Computed values

* TlNb3O8 [Immm], (010) surface, against: water: r2SCAN ionization potential (semilocal DFT) 5.95 eV, semilocal electron affinity χ = E_vac − EC 3.44 eV
* orthorhombic ordered Cu2Se2.5S0.5 [Pmmn], (100) surface: r2SCAN surface energy σ 0.28 J m-2
* Ru9Rh6PdAu8 [P31m], (0001) surface: r2SCAN ΔE_H* (r2SCAN) 0.39 eV, DFT-r2SCAN OOH adsorption energy 4.64 eV, atomic hydrogen adsorption energy minus OOH adsorption energy from the r²SCAN meta-GGA -4.25 eV
* rhombohedral beryllium gallium oxide BeGa2O4 [R-3]: r2SCAN STH binding energy 0.77 eV, depth of the in-gap state of the self-trapped hole 1.95 eV
* cubic nickel cobalt oxide NiCo3O4 [Pm-3m]: r2SCAN+U largest atomic magnetic moment 2.59 μB, magnetization 0.00 T, magnetic energy difference ΔE = E_other − EFM (lowest-energy other order) -78.3 meV per magnetic atom
* AgHg2InTe4 [I-42m], interstitial H: r2SCAN, against HSE06's band edges E_f(H_i⁺, EF = E_VBM) 1.01 eV
* rhombohedral B2 O6 Sr3 [R-3c]: r2SCAN G-modulus 21 GPa, Young's modulus (Y) 57 GPa
* trigonal Ca3 Se2 Te1 [P-3m1]: HSE06 computed min. direct gap 3.20 eV, computed E_gap with SO coupling 2.02 eV
* Cd4GeS6 [Cc], (100) surface: r2SCAN surface energy σ 0.41 J m-2
* tetragonal N1 Sb3 Th1 [P4/nmm]: PBEsol E_f -0.74 eV atom⁻¹
* trigonal Bi6 Eu1 Ge5 Te15 [P31m]: HSE06 computed VBM–CBM gap 1.15 eV
* orthorhombic uranium rhenium boride UReB4 [Pmmm]: r2SCAN magnetic moment 0.00 μB per atom
* CsRh4GeSiAs [Pmmm]: PBEsol bulk modulus B 65 GPa
* monoclinic gadolinium magnesium aluminum oxide GdMgAlO4 [P21/c]: r2SCAN (remark: the magnetic order is undecided) magnetic moment 0.00 μB per atom
* hexagonal calcium scandium germanide Ca2Sc3Ge3 [P63/mcm]: r2SCAN (remark: the magnetic order is undecided) magnetic moment 0.11 μB per atom
* Hf5Ru8In5 [I4/m], (100) surface: r2SCAN surface energy σ 1.69 J m-2
* spinel ZnGa2O4 [Fd-3m]: HSEsol computed min. direct gap 4.72 eV, computed E_gap with SO coupling 4.50 eV, calculated density 6.33 g/cm³ [experiment: density = 6.15 g/cm³]
* tetragonal Mg1 O6 Pb1 Te1 [P42nm]: r2SCAN+rVV10 mean atomic volume 11.9 Å³/atom
* cubic copper tin sulfide CuSn2S4 [P4332]: HSE06 computed min. direct gap 0.41 eV
* triclinic lithium zinc indium sulfide LiZn3InS5 [P1]: HSE06 computed VBM–CBM gap 3.05 eV
* TiO2 [Pmmn], (001) surface: r2SCAN+rVV10 ionization potential (semilocal DFT) 8.71 eV, semilocal electron affinity χ = E_vac − EC 5.24 eV [experiment: TiO2 (P42/mnm): ionisation energy = 7.36 eV (single crystal, (001) face, photoelectron spectroscopy); TiO2 (rutile, P42/mnm): electron affinity = 4 eV (single crystal, derived from Au barrier height, assuming effective mass 9 m0, Au Schottky barrier)]
* monoclinic strontium tungsten oxide Sr4WO7 [P21], (001) surface: r2SCAN E_vac − E_VBM 4.21 eV
* rhombohedral nickel mercury oxide NiHg2O [R3m]: r2SCAN E_f -0.35 eV atom⁻¹
* rhombohedral cesium copper oxide CsCu5O3 [R-3m], (01-12) surface: r2SCAN+U+rVV10 (remark: perhaps lowered by a distortion) surface energy σ 0.68 J m-2